First-principles data

formula, space group, system, theory, result, lab value
LaB₂C, R3̄m, -, DFT-r2SCAN, magnetic moment per atom 0.00 μ_B/atom, -
CaHf₄O₉, P1̄, (012̄) facet, DFT-r2SCAN, E_surf 1.03 J/m2, -
InAsP6, R3m, -, r²SCAN+rVV10, volume per atom 19.2 Å3/atom, -
Sr₂As₇I, P2₁3, -, DFT-r2SCAN, magnetic moment per atom 0.00 μ_B/atom, -
CsYCdSe₃, Cmcm, -, DFT-HSE06, calculated minimum direct energy gap 3.14 eV; calculated electronic band gap E_g with SOC included 3.02 eV, "optical gap = 2.54 eV (for light along the 11.1 Å axis, at an unstated temperature, by optical absorption, on a single crystal)"
SnSi₂S₆, Fdd2, -, r²SCAN+rVV10, magnetic moment per atom 0.00 μ_B/atom, -
Mg27Cd8SiTe36, P-4m2, -, HSEsol, formation energy -0.86 eV/atom, -
Pr₇O₈Te₂, I4mm, -, r²SCAN+D4, calculated density 6.09 g/cm^3; energy relative to competing phases 107 meV per atom; density of states at the Fermi energy 0.14 per eV per atom, -
Nb2Mo3O14, Pmn21, (010) surface, DFT-r2SCAN, E_vac − E_VBM 7.70 eV, -
Cu₁₅Zr₁₆N₁₆S₁₆, R3m, -, DFT-r2SCAN, volume per atom 14.4 Å3/atom, -
CuTe2I, P21/c, -, r²SCAN+D4, bulk modulus K 19 GPa, -
Bi₃Sb₃F₂₂, P1, -, HSEsol, magnetic moment per atom 0.00 μ_B/atom, -